Calculated properties

TiNi3 (space group No. 69) by EAM (force field) → volume 12.2 Å³ per atom [lab value: TiNi3 (P63/mmc): volume 11.67 Å³/atom (diffraction)]
ScPt3Al2 (space group No. 123) by vdW-DF-C09 → volume 15.4 Å³ per atom
MgHg3ZnTe5 (space group No. 160), at 6 GPa by r2SCAN+D3(BJ)-ATM → volume 29.8 Å³ per atom
WOBr3 (tungsten(V) oxytribromide) (space group No. 12), -1% uniaxial strain along [100] by vdW-DF-cx → volume 24.3 Å³ per atom
TaW2VP4 (space group C2) by PBEsol → volume 14.2 Å³ per atom
GdAgO2 (space group No. 166) by HSE06 → volume 17.3 Å³ per atom
SnHfSi2O8 (space group No. 35) by PET-OMAD-S (machine-learned potential) → volume 10.0 Å³ per atom
Mg3PdGa2Al3 (space group No. 189) by HSE06 → volume 18.0 Å³ per atom